ordered Ge₀.₂₅Si₀.₇₅O₂ (Cmmm), -3% (010) biaxial strain / PET-MAD-S 1.6 (machine-learned potential) / cell volume per atom 7.7 Å³ per atom
MnP-type NiSi, -1.2% (100) biaxial strain / DFT-PBE / cell volume per atom 12.1 Å³ per atom; vs observed: unstrained NiSi (Pnma): volume 12.15 Å³/atom (diffraction)
ordered Mg₀.₂₅Zn₀.₇₅S (P3m1), -0.75% (0001) biaxial strain / DFT-PBEsol / lowest optical-branch frequency at the BZ center (negative for an imaginary mode) 49.94 cm-1
Al₂CuNi (P4/mmm), +1% biaxial (100) strain at constant perpendicular cell length / revPBE / electronic density of states near the Fermi level (within about 0.2 eV) 0.225 states/eV per atom / average vF 9.198 10⁵ m/s
cadmoselite (CdSe) / HSE06@PBE / calculated min. direct gap 1.455 eV; vs observed: band gap 1.8 eV (hexagonal)
Al₃Cu₃Ir₂ (P6̄m2), under 4 GPa pressure / DFT-PBE / electronic density of states near the Fermi level (within about 0.2 eV) 0.407 states/eV per atom
Li2CdSn (Fm-3m) / PET-OMat-S (machine-learned potential) / cell volume per atom 19.0 Å³ per atom
Al₃Ga₄P₇ (R3m), ordering with R3m symmetry, 43% of pairs unlike / GFN1-xTB (tight binding) / energy relative to the R3m ordering with 29% unlike pairs -9.848 meV atom⁻¹
RuW (P6̄m2) / SevenNet-0 (machine-learned potential) / elastic stiffness coefficient c11 270.8 GPa / elastic stiffness coefficient c12 279.4 GPa / elastic stiffness coefficient c13 249.3 GPa / elastic stiffness coefficient c33 408.0 GPa / elastic stiffness coefficient c44 37.56 GPa
In₆P₅As (P3m1) / DFT-PBE (remark: doubtful: it includes the strain energy of another functional's geometry) / formation energy per atom -0.22 eV per atom
AuAgF₄ (I4/mcm), +2% biaxial (001) strain at constant perpendicular cell length / DFT-PBEsol / energy difference ΔE with respect to the unstrained lattice 2.410 meV atom⁻¹ / average in-plane stress (σxx + σyy)/2 (tensile > 0) 1.823 GPa
GaLuO₃ (I4/mcm) / DFT-PBE (remark: doubtful) / hole effective mass mh* harmonically averaged over directions 2.005 m₀
AlCdZr₄C₂ (P6̄m2) / PET-OMAD-S (machine-learned potential) / compression modulus 103 GPa
La₄S₅O (Cm), -3.6% (001) biaxial strain / DFT-PBE / longest center-to-vertex distance in the S coordination polyhedron 3.418 Å / out-of-plane strain ε⊥ for the (001) orientation 4.124 %
ordered W₀.₇₅Mo₀.₂₅O₃ (P4mm), under 12 GPa pressure / DFT-PBEsol (remark: doubtful) / conduction-band effective mass 0.22 m₀
NiCoK₂F₆ (P4/mmm) / MACE-MPA-0 (machine-learned potential) / lowest optical-branch frequency at the BZ center (negative for an imaginary mode) 95.27 cm-1